DFT results

TlTaS3 (Pnma); HSE06+D3; calculated band gap 0.72 eV [experiment: optical gap = 0.78 eV (at an unstated temperature)]
cobalt(II) fluoride (CoF2) (P4_2/mnm, #136); PBE+U; isotropic shear modulus 29.0 GPa; isotropic Young's modulus 79.2 GPa; isotropic Poisson's ratio 0.365; elastic constant C11 106 GPa; elastic constant C12 93.9 GPa; elastic constant C13 77.6 GPa [experiment: shear modulus = 37.71 GPa (rutile, 298 K, Hill average from single-crystal elastic constants, ultrasonic pulse), Poisson's ratio = 0.347 (rutile, 298 K, Hill average from single-crystal elastic constants, ultrasonic pulse)]
USi3 (Pm-3m); rev-vdW-DF2; spin moment of U 0.00 μB
rhodium silicide (RhSi) (P2_1/c, #14); GGA-PBE; energy of formation -0.80 eV per atom [experiment: RhSi (P213): formation enthalpy = -122.17 kJ/mol]
erbium phosphate (ErPO4) (I4_1/amd, #141); RPBE; energy of formation -2.84 eV per atom [experiment: formation enthalpy = -1985 kJ/mol (powder, 298 K, oxide-melt drop solution calorimetry)]
zincblende cadmium selenide (F-43m, #216); r2SCAN+D3; elastic constant C33 64.6 GPa; elastic constant C44 22.2 GPa; elastic constant C66 22.2 GPa
Be4Si2O7(OH)2 (Cmc21); HSE06+D3; bulk modulus 75 GPa [experiment: bulk modulus = 72 GPa (bertrandite, high-pressure X-ray diffraction)]
K3Cr2P3S12 (P2_1/c, #14); rev-vdW-DF2 (remark: it relaxed far from the starting structure); spin moment of Cr 2.62 μB
half-Heusler MnIrSn; rev-vdW-DF2; energy of formation -0.08 eV per atom
Cs2AgVS4 (Fddd, #70); B3LYP; energy of formation -1.20 eV per atom
Rb3Sb2Br9 (P-3m1, #164); optB86b-vdW; calculated least direct gap 1.77 eV [experiment: optical gap = 2.48 eV (at an unstated temperature)]
cubic Laves phase LuAl2 (Fd-3m); r2SCAN meta-GGA; cohesive energy 4.38 eV per atom